Calculated properties

In experiments on SnBaO3 (Pm-3m), the longitudinal speed of sound is 6373 m/s (cubic, ceramic, ultrasonic pulse-echo), the transverse speed of sound is 3.81 km/s (at 95% of the theoretical density, at room temperature, by ultrasonic pulse-echo, on a sintered polycrystal) and the Debye temperature is 522 K (cubic, ceramic, from elastic constants).
Q: What does WC give for cubic SnBaO₃?
A: The longitudinal wave speed cL in a polycrystal is 6.267 km/s, the vt (polycrystal) is 3.754 km/s and the θD from elastic constants is 508.8 K.

Q: What does DFT (LDA) give for the (112̄0) face of InTi₄C₂Sb (P6̄m2, hexagonal) (4.8 Å film) (remark: doubtful: it includes the strain energy of another functional's geometry)?
A: The surface energy γ is 2.2 J m⁻².

Task: estimate the DFT-PBEsol result for Ta2WMo (Immm).
Answer: volume 16 A^3/atom

Q: What does PET-MAD-S 1.6 (machine-learned potential) give for a neutral Se vacancy (next to 3 Mo) in MoTaSe₄ (P6̄m2, hexagonal) (24-atom cell, from the pure elements) (remark: doubtful: it includes the strain energy of another functional's geometry)?
A: The E_f is 3.1 eV.

Task: estimate the DFT (LDA) result for the (010) face of Mo₂Ti (Fmmm, orthorhombic) (6.9 Å film).
Answer: electron work function 5.1 eV

Q: What does DFT-PBEsol give for N substituting for O (site 1 of 3) in Ta2O5 (Cmmm) (20% N)?
A: The total magnetic moment per cell is 1 Bohr magnetons and the highest spin moment of any atom is 0.603 Bohr magnetons.

Task: estimate the DFT-r2SCAN result for a neutral P vacancy (site 5 of 6) in Ga₃InB₂P₆ (P3m1, trigonal) (36-atom cell, from the pure elements) (remark: doubtful: it includes the strain energy of another functional's geometry).
Answer: E_f 2.9 eV

Task: estimate the DFT-PBEsol result for a neutral Li interstitial in GeSi₅ (P3m1, trigonal) (24-atom cell, Ge-rich) (remark: doubtful: it includes the strain energy of another functional's geometry).
Answer: E_f 0.1 eV

Task: estimate the DFT (LDA) result for Cu₂HgAgLa₄Sb₈ (I4̄2m, tetragonal) (remark: doubtful).
Answer: electronic DOS in a window of about ±0.4 eV centered on the Fermi energy 0.216 states/eV per atom

Task: estimate the MACE-MPA-0 (machine-learned potential) result for Sn₈AuPd (C222, orthorhombic).
Answer: bulk modulus 52 GPa

Q: What does DFT-PBEsol give for the (100) face of WTaN₂ (Pmn2₁, orthorhombic) (9.2 Å film)?
A: The surface energy γ is 1.6 J m⁻².

Task: estimate the HSE06@PBE result for a sheet of InBiSe₃ (C2/m, monoclinic) (2 layers).
Answer: calculated minimum direct energy gap 0.905 eV